Within PET-OMat-S (machine-learned potential), AgInSnSe$_{4}$ in I-4, No. 82 is found to have an atomic volume of 29.7 Å^3/atom.

Ca$_{2}$PdAuP$_{2}$ in Amm2, No. 38 was studied in PBEsol, where its atomic volume equals 19.9 Å^3/atom.

Within RPA@r2SCAN, BaS2 in Immm is found to have a formation energy per atom of -1.75 eV per atom.

RuRhCdSn in F-43m was studied in rev-vdW-DF2, where its elastic stiffness coefficient c$_{44}$ equals 86.23 GPa, its polycrystalline Poisson's ratio ν (Hill average) equals 0.315, its longitudinal sound speed in the polycrystalline material equals 4.974 km s⁻¹, its polycrystalline transverse sound velocity equals 2.586 km s⁻¹ and its elastic Debye temperature θ$_{D}$ equals 339.2 K.

In the lab, C5H3ClN2O2 (P1) at ambient pressure shows a volume of 11.50 Å³/atom (100 K, diffraction). Within HSE06+D3(BJ), C$_{5}$H$_{3}$ClN$_{2}$O$_{2}$ in P1, No. 1 (at 4 GPa) is found to have an atomic volume of 9.7 Å^3/atom.

Mg$_{2}$ZrO$_{4}$ in Pbam, No. 55 was studied in HSE06, where its calculated bandgap equals 5.54 eV.

Within PBEsol, Sr$_{2}$IrCd in Cm, No. 8 is found to have a bulk modulus B of 25 GPa.

Cu$_{4}$AgIn in Cmmm, No. 65 was studied in HSE06, where its electronic DOS in a window of about ±0.2 eV centered on the Fermi energy equals 0.239 states/eV per atom.

Pb$_{3}$Zr$_{2}$HfO$_{9}$ in P3m1, No. 156 was studied in HSE06, where its density ρ equals 8.550 g/cm^3, its ⟨d$_{NN}$⟩ equals 2.104 Å, its unit-cell edge length a equals 5.877 Å, its cell length c equals 7.315 Å and its mean Hf-site bond distance (CN = 6) equals 2.098 Å.

SrTaPt in P4/nmm, No. 129 was studied in r2SCAN, where its electronic DOS in a window of about ±0.2 eV centered on the Fermi energy equals 0.780 states/eV per atom, its direction-averaged Drude plasma frequency equals 3.254 eV, its basal-plane Drude plasma energy ħω_p equals 3.844 eV, its unscreened plasma frequency along c equals 1.487 eV, its bulk resistivity × MFP, directional mean equals 16.80 10⁻¹⁶ Ω m² and its product of resistivity and electron mean free path in the ab plane equals 12.24 10⁻¹⁶ Ω m².

Within BEEF-vdW, CaAu2F8 in C2/m (remark: doubtful) is found to have an electron effective mass m* of 2.01 m₀.

In experiments on unstrained PtTe2 (P-3m1), the volume is 24.43 Å³/atom (diffraction). Within SevenNet-0 (machine-learned potential), 1T-platinum ditelluride (-2.4% biaxial strain in the (0001) plane) is found to have an atomic volume of 28.5 Å^3/atom.

Within PBEsol, Mg$_{2}$YRu$_{2}$ in I4/mmm, No. 139 is found to have a lowest q = 0 optical phonon frequency ν$_{opt}$ (minus sign if imaginary) of 76.88 1/cm.

Within CHGNet 0.3.0 (machine-learned potential), Ti$_{2}$CuPd$_{5}$ in I4/mmm, No. 139 (remark: without LO-TO splitting) is found to have an ω$_{max}$(Γ) of 186 1/cm.

TiIr in Cmmm (+1.5% biaxial strain in the (001) plane) was studied in GAM (remark: without LO-TO splitting), where its ω$_{max}$(Γ) equals 293 1/cm.

Ge$_{2}$BiGaTe$_{5}$ in Cm, No. 8 (on the lattice of Ge2BiSbTe5) was studied in r2SCAN, where its lowest q = 0 optical phonon frequency ν$_{opt}$ (minus sign if imaginary) equals -116.7 1/cm.

Within r2SCAN, In2Ga3N5 in I-4m2 (remark: without LO-TO splitting) is found to have an ω$_{max}$(Γ) of 673 1/cm.

Within r2SCAN, BiTlF$_{6}$ in R-3, No. 148 (remark: doubtful: it relaxed to a cell whose proportions differ from the given one's by over 8%) is found to have a lowest q = 0 optical phonon frequency ν$_{opt}$ (minus sign if imaginary) of 60.91 1/cm, a mean high-frequency relative permittivity of 2.899 and a direction-averaged n(0) of 1.703.

Sc$_{4}$CuAgGa$_{6}$ in Fmm2, No. 42 was studied in LDA, where its electronic DOS in a window of about ±0.4 eV centered on the Fermi energy equals 0.552 states/eV per atom.

Within RPA@r2SCAN, ScPtNiSn in F-43m, No. 216 is found to have a formation energy per atom of -0.78 eV per atom.

Within PBEsol, AuNO$_{3}$ in R-3c, No. 167 (remark: without LO-TO splitting) is found to have an ω$_{max}$(Γ) of 1217 1/cm.

Within LDA, CdSiF$_{6}$ in R-3, No. 148 (remark: doubtful: it includes the strain energy of another functional's geometry) is found to have a formation energy per atom of -3.03 eV per atom.

Experimentally, Se (P3121) has a volume of 27.26 Å³/atom (diffraction). Within HSE06+D3(BJ), trigonal selenium is found to have an atomic volume of 25.2 Å^3/atom.

Al$_{3}$As$_{2}$P in P3m1, No. 156 was studied in r2SCAN0, where its calculated lowest direct band-gap energy E$_{dir}$ equals 4.065 eV.

Experimentally, MoTe2 (P63/mmc) has a highest zone-centre phonon of 290 cm⁻¹ (micro-Raman). Within rev-vdW-DF2, 2H-molybdenum ditelluride (remark: without LO-TO splitting) is found to have an ω$_{max}$(Γ) of 284 1/cm.

Ba2Au3Si in Pmm2 was studied in PET-OMAD-S (machine-learned potential) (remark: without LO-TO splitting), where its ω$_{max}$(Γ) equals 319 1/cm.

AgCu$_{8}$ in I4/mmm, No. 139 (+2.4% biaxial strain in the (001) plane) was studied in PET-OMAD-S (machine-learned potential), where its atomic volume equals 12.0 Å^3/atom.

BaFe2C2 in I4/mmm (+1.5% biaxial strain in the (001) plane) was studied in MACE-MPA-0 (machine-learned potential), where its atomic volume equals 14.7 Å^3/atom.

Ta$_{2}$CrMn$_{3}$ in R-3m, No. 166 was studied in WC, where its magnetic moment per atom equals 0.46 μ_B/atom.

Within optB88-vdW, Pt$_{7}$Ni in Fm-3m, No. 225 (remark: doubtful) is found to have a magnetic moment per atom of 0.22 μ_B/atom.

Within MACE-MPA-0 (machine-learned potential), Sr$_{4}$AuGa in P4/mmm, No. 123 is found to have an atomic volume of 37.3 Å^3/atom.

NiCuAg$_{3}$ in Cm, No. 8 (at 16 GPa) was studied in r2SCAN+rVV10, where its calculated bandgap equals 0.00 eV.